Crystal; Symmetry; System; Functional; Remark; Mean atomic volume [Å³/atom]; experiment
orthorhombic ordered Sn0.25Ge0.5Si0.25O2; Cmm2, no. 35; -; rigid-ion Morse (force field); -; 9.7; -
trigonal ZnMgAsF; P3m1, no. 156; at p = 6 GPa; DFT-PBEsol; -; 18.3; -
hexagonal InTe; P63/mmc, no. 194; -; DFT (LDA); -; 35.6; InTe (Fm-3m): volume 29.22 Å³/atom (diffraction)
orthorhombic Ti2WHfO8; Pmmm, no. 47; -; DFT-PBEsol; -; 11.1; -
tetragonal VS2; P42/mnm, no. 136; -; MACE-MPA-0 (machine-learned potential); -; 17.2; -
hexagonal Pt2Si3; P63/mmc, no. 194; biaxially strained by -0.8% in the (0001) plane; MACE-MPA-0 (machine-learned potential); -; 15.9; -
Li2TiWO6; R3; -1.2% uniaxial strain along [0001]; MACE-MPA-0 (machine-learned potential); -; 10.5; -
rhombohedral VTiC2; R-3m, no. 166; biaxially strained by +1% in the (11-20) plane; GFN1-xTB (tight binding); -; 9.2; -
rhombohedral CoO; R3m, no. 160; biaxially strained by -2% in the (0001) plane; MACE-MPA-0 (machine-learned potential); -; 12.0; unstrained CoO (Fm-3m): volume 9.65 Å³/atom (diffraction)
cubic AlNiWRu; F-43m, no. 216; -; DFT-PBEsol; -; 13.2; -
tetragonal ordered Cd0.5Zn0.5Te; P-4m2, no. 115; biaxially strained by +2.4% in the (110) plane; PET-OMat-S (machine-learned potential); -; 33.4; -
rhombohedral Ni3S2; -; -; DFT-PBEsol; -; 12.9; volume 13.60 Å³/atom (diffraction)
α2-GaTi3; -; -; PET-OMat-S (machine-learned potential); -; 16.4; volume 16.54 Å³/atom (diffraction)
cubic RbF; F-43m, no. 216; -; PBE+D3(BJ); -; 30.5; RbF (Fm-3m): volume 22.43 Å³/atom (diffraction)
rhombohedral LuLaO3; R-3c, no. 167; -; MS2; -; 14.6; -
trigonal Te; -; -; LAK; doubtful: it relaxed to a cell whose proportions differ from the given one's by over 8%; 42.1; volume 33.94 Å³/atom (diffraction)